1. TaNbSi (P3m1): PBEsol lowest ω_opt(Γ) (< 0 if imaginary) 138.5 cm⁻¹, phonon-induced electrical resistivity parallel to the basal plane at 300 K 19.99 μΩ-cm, c-axis electron-phonon resistivity at 300 K 29.91 μΩ-cm, dimensionless electron–phonon coupling λel-ph 0.572, average distance an electron travels between collisions at 300 K 6.176 nm
2. GaAl2N3 (P3m1, No. 156), -1% isotropic strain within the (0001) plane: PBEsol C33 442.3 GPa, C44 95.19 GPa, strain energy 3.561 meV per atom, direction-averaged in-plane stress σip (positive for tension) -4.907 GPa, isotropic Poisson ratio (VRH) 0.271, longitudinal acoustic velocity (polycrystalline average) 9.168 km/s
3. α-quartz SiO2 (P3121), +0.5% biaxial strain in the (0001) plane: HSE06@PBE computed lowest direct band-gap energy E_dir 7.949 eV [experiment: unstrained SiO2 (P42/mnm): optical gap = 8.75 eV (single crystal, 290 K, optical absorption threshold)]
4. rock-salt HfB (Fm-3m, No. 225): r2SCAN electronic DOS in a window of about ±0.2 eV centered on the Fermi energy 0.514 states/eV per atom, average Fermi velocity 7.325 10⁵ m/s, direction-averaged ωp 7.342 eV, bulk resistivity × MFP, directional mean 6.965 10⁻¹⁶ Ω m²
5. rock-salt SrTe (Fm-3m), at 2 GPa: r2SCAN average volume per atom 35.8 A^3/atom
6. KTaO3 (Pm-3m, No. 221), uniaxial [001] strain of -1.5%: r2SCAN density 7.049 g/cm³, average nearest-neighbor distance ⟨dNN⟩ 2.150 Å, shortest bond length from O to its first coordination sphere 1.968 Å, longest O–neighbour distance in the first coordination sphere 2.003 Å, mean ε_trans 0.237 % [experiment: unstrained KTaO3 (cubic perovskite, Pm-3m): density = 7.012 g/cm³]
7. defect chalcopyrite CdIn2Se4 (I-4, No. 82): PBEsol (remark: without LO-TO splitting) ω_max(Γ) 214 cm⁻¹
8. epsilon-ZrH2 (I4/mmm, No. 139): PBE ρλ figure of merit for basal-plane transport 19.79 10⁻¹⁶ Ω m², ρλ along the c-axis 17.92 10⁻¹⁶ Ω m²